DFT results

According to DFT-HSE06, zinc blende gallium arsenide(110) in No. 216 (8.0 Å thick film) has a theoretical band gap of 1.67 eV. In the lab, bulk GaAs (zincblende, F-43m) shows a band gap of 1.43 eV.
According to DFT-HSE06, WMoSe4 (tungsten molybdenum selenide) in No. 51 has a theoretical band gap of 1.27 eV. As measured, Mo0.5W0.5Se2 (monolayer, P63/mmc) has an optical gap of 1.57 eV (monolayer, 300 K, photoluminescence).